Calculated properties

Crystal; Space group; Method; Result; observed
Fe2BrF5; P4/nbm; r²SCAN+rVV10; "volumetric mass density 3.80 g/cm³; cohesive energy 4.24 eV/atom"; -
NiMn12Cl20F6; P-3; r²SCAN+U; computed VBM–CBM gap 2.49 eV; -
CaCuH3; #221; derived from r²SCAN and from the RPA on formation and cohesion (on PBE's orbitals); RPA correction to the formation energy 0.10 eV/atom; -
NiV3S6; #12; r²SCAN; E_f -0.98 eV/atom; -
BaAg2S2; #164; r²SCAN+rVV10; atomic volume 23.6 Å³/atom; volume = 23.97 Å³/atom (diffraction)
RbCoO2; P42/m; r²SCAN+U; E_f -1.31 eV/atom; -
gallium vanadate (GaVO4); #82; HSE06; computed minimum direct energy gap 5.24 eV; -
LiAlSi2O6; #41; r²SCAN; E_f -3.02 eV/atom; LiAlSi2O6 (α spodumene, C2/c): formation enthalpy = -730.1 kcal/mol (298 K)
potassium triiodide (KI3); #12; PBE; E_f -0.76 eV/atom; KI3 (phase not stated): formation enthalpy = -320.5 kJ/mol (298 K)
BeScAlS4; #62; r²SCANh; E_f -1.59 eV/atom; -
LiAgS; #12; r²SCAN+rVV10; "volumetric mass density 4.70 g/cm³; E_hull (compound itself excluded from the hull) 33 meV per atom; cohesive energy 3.40 eV/atom"; -
CsRb2Bi; #186; HSE06; computed minimum direct energy gap 0.50 eV; -